Ti11Se4 (C2/m) | r2SCAN | density 5.62 g/cm³ | energy above competing phases 1 meV/atom | cohesive energy 4.86 eV/atom | states at Fermi level 0.56 per eV per atom
monoclinic KErW2O8, neutral W vacancy (V(W)), under tungsten-rich conditions | r2SCAN | formation energy 13.55 eV
La2Sn2O7 (Fd-3m) | HSE06 | computed least direct gap 4.40 eV | computed band gap with spin-orbit coupling 4.38 eV [experiment: band gap 4.3 eV (pyrochlore), optical gap 3.93 eV (cubic, hydrothermal powder, 13 nm crystallites, from absorption edge, UV-vis diffuse reflectance)]
CsAgSe4 (P212121, orthorhombic) | r2SCAN+rVV10 | volume 30.0 Å³ per atom [experiment: volume 30.79 Å³/atom (diffraction)]
PbInO2 (R-3m), (0001) surface | LDA | surface energy 0.58 J/m²
ordered In0.125Ga0.875Sb (F-43m, cubic), S at an interstitial site (S(i)) | r2SCAN+rVV10 | volume that one added S atom takes up 24.0 Å³ | change of the cell's net moment with one S atom added 0.00 μB
Pt7In (Fm-3m) | r2SCAN | volume 15.7 Å³ per atom
MgGeTeO6 (P312, trigonal) | r2SCAN+rVV10 | net magnetic moment 0.00 μB per atom
Y4HfN4 (R-3m) | r2SCAN | shear modulus 68 GPa | Young's modulus 176 GPa
Sc3MgAl (Cmcm) | r2SCAN | density 2.83 g/cm³ | energy above competing phases 16 meV/atom | cohesive energy 3.71 eV/atom | states at Fermi level 0.68 per eV per atom
Si2Te (Cmcm, orthorhombic) | r2SCAN+U+rVV10 | shear modulus 22 GPa | Young's modulus 54 GPa
CdSbP (Pna21, orthorhombic) | HSE06 | computed least direct gap 1.36 eV | computed band gap with spin-orbit coupling 1.04 eV